First-principles data

Cs2AgInCl6 double perovskite (space group Fm-3m), Ga substituting for In, 1 in 4 by GGA-PBE => unit-cell parameter a 10.60 Å, ⟨d⟩ from the doped site to its 6 NNs 2.430 Å, ΔV_atom/V_atom -1.536 %
orthorhombic PdCo₃ (space group Pmm2), In-for-Pd substitution, on 1 of 8 sublattice sites by DFT-LDA => unit-cell parameter a 2.541 Å, unit cell dimension b 4.049 Å, lattice parameter c 4.409 Å, ⟨d⟩ from the doped site to its 12 NNs 2.578 Å, ΔV_atom/V_atom 1.062 %
Pb3CdS2Te2 (space group C2/m) by r²SCAN => unit-cell parameter a 7.532 Å, unit cell dimension b 4.352 Å, lattice parameter c 14.34 Å, crystal density 7.562 g/cc, average nearest-neighbour interatomic distance 3.010 Å, average distance between S and its 6 nearest neighbours 3.007 Å
tetragonal ZrCoP₂ (space group P4/nmm), Hf-for-Zr substitution, with 12.5% hafnium by GGA-PBE => unit-cell parameter a 3.599 Å, lattice parameter c 8.875 Å, ⟨d⟩ from the doped site to its 12 NNs 2.815 Å, ΔV_atom/V_atom -0.264 %
BaSrCr2O6 (space group Fm-3m) by GGA-PBEsol => unit-cell parameter a 7.680 Å
rhombohedral YTeF (space group R3̄m) by GGA-PBEsol => unit-cell parameter a 4.093 Å, lattice parameter c 29.33 Å, crystal density 5.513 g/cc, average nearest-neighbour interatomic distance 2.684 Å, shortest interatomic distance 2.376 Å
fluorite calcium fluoride, Na-for-Ca substitution, on 1 of 8 sublattice sites by GGA-PBE => unit-cell parameter a 5.529 Å, ⟨d⟩ from the doped site to its 8 NNs 2.477 Å, ΔV_atom/V_atom 0.799 %
TiMoS3Se (space group P3m1), As substituting for S (site 3 of 3), 1 in 12 by PBE+D3(BJ) => unit-cell parameter a 3.256 Å, lattice parameter c 11.94 Å, ⟨d⟩ from the doped site to its 3 NNs 2.595 Å, ΔV_atom/V_atom 0.009 %
Ge₂Sb₂Se₅, 2D form by r²SCAN => unit-cell parameter a 4.009 Å, thickness between the outermost atoms 13.35 Å
trigonal SnHf₂Te₆ (space group P3̄m1), In-for-Sn substitution, on 1 of 4 sublattice sites by PBE+D3(BJ) => unit-cell parameter a 3.948 Å, lattice parameter c 19.73 Å, ⟨d⟩ from the doped site to its 6 NNs 2.924 Å, ΔV_atom/V_atom -0.346 %
In2Ga4AsSb5 (space group Pm), Sn substituting for Sb (site 4 of 5), 10% Sn by r²SCAN => unit-cell parameter a 7.546 Å, unit cell dimension b 4.357 Å, lattice parameter c 10.88 Å, ⟨d⟩ from the doped site to its 4 NNs 2.718 Å, ΔV_atom/V_atom -0.347 %
trigonal VTiS₄ (space group P3̄m1), -2.4% biaxial strain in the (0001) plane by PBE+D3(BJ) => unit-cell parameter a 3.181 Å, lattice parameter c 11.22 Å
hexagonal ZnHgS₂ (space group P6₃mc), In-for-Hg substitution, on 1 of 8 sublattice sites by r²SCAN => unit-cell parameter a 3.975 Å, lattice parameter c 13.35 Å, ⟨d⟩ from the doped site to its 4 NNs 2.498 Å, ΔV_atom/V_atom 1.026 %
hexagonal TiY₃O₆ (space group P6̄2m), P-for-O substitution (next to 2 Ti), with 16.7% phosphorus by r²SCAN => unit-cell parameter a 6.949 Å, lattice parameter c 4.535 Å, ⟨d⟩ from the doped site to its 2 NNs 2.268 Å, ΔV_atom/V_atom 10.82 %
TiWC2 (space group R-3m), Cl substituting for C, 1 in 26 by r²SCAN => unit-cell parameter a 3.085 Å, lattice parameter c 15.24 Å, ⟨d⟩ from the doped site to its 6 NNs 2.481 Å, ΔV_atom/V_atom 2.697 %
triclinic Al₃GaMg₂O₈ (space group P1), Ge-for-Al substitution (site 3 of 3), on 1 of 6 sublattice sites by r²SCAN => unit-cell parameter a 3.140 Å, unit cell dimension b 5.446 Å, lattice parameter c 8.574 Å, ⟨d⟩ from the doped site to its 6 NNs 2.162 Å, ΔV_atom/V_atom 2.533 %
trigonal VWS₂Te₂ (space group P3m1), Bi-for-Te substitution (next to 3 V), on 1 of 8 sublattice sites by PBE+D3(BJ) => unit-cell parameter a 3.317 Å, lattice parameter c 12.73 Å, ⟨d⟩ from the doped site to its 3 NNs 2.928 Å, ΔV_atom/V_atom 0.528 %
monoclinic Al₂GaInSe₆ (space group Pm) by GGA-PBEsol => unit-cell parameter a 6.135 Å, unit cell dimension b 3.836 Å, lattice parameter c 10.98 Å, crystal density 4.579 g/cc, average nearest-neighbour interatomic distance 2.403 Å, cell angle beta (conventional cell) 90.14 °
triclinic Pb₃S₂Se (space group P1̄), As-for-S substitution (site 3 of 3), on 1 of 12 sublattice sites by r²SCAN => unit-cell parameter a 4.277 Å, unit cell dimension b 8.530 Å, lattice parameter c 9.544 Å, ⟨d⟩ from the doped site to its 6 NNs 2.973 Å, ΔV_atom/V_atom -0.383 %
tetragonal HgMg₂SeTe₂ (space group I4̄m2), with +2.4% equibiaxial strain parallel to (001) in the ordered crystal's frame by GGA-PBEsol => unit-cell parameter a 4.613 Å, lattice parameter c 17.69 Å
Fe3Sn (space group P63/mmc) by GGA-PBEsol => unit-cell parameter a 5.364 Å, lattice parameter c 4.248 Å, crystal density 8.982 g/cc, average nearest-neighbour interatomic distance 2.503 Å, shortest interatomic distance 2.442 Å [experiment: a = 5.458, c = 4.361 Å (Ni3Sn type (D0_19), X-ray diffraction)]
tetragonal iridium dioxide (IrO₂) (space group P4₂/mnm), In-for-Ir substitution, on 1 of 8 sublattice sites by GGA-PBEsol => unit-cell parameter a 4.523 Å, lattice parameter c 3.189 Å, ⟨d⟩ from the doped site to its 6 NNs 2.089 Å, ΔV_atom/V_atom 2.504 %
LaFe2Si2 (space group I4/mmm) by GGA-PBE => unit-cell parameter a 4.054 Å, lattice parameter c 9.919 Å, crystal density 6.250 g/cc, average nearest-neighbour interatomic distance 2.466 Å, shortest interatomic distance 2.282 Å [experiment: a = 4.059, c = 10.163 Å (powder X-ray diffraction)]
Cs3RbF4 (space group Pm-3m), Ag substituting for Rb, 1 in 4 by GGA-PBEsol => unit-cell parameter a 5.879 Å, ⟨d⟩ from the doped site to its 6 NNs 2.842 Å, ΔV_atom/V_atom -0.270 %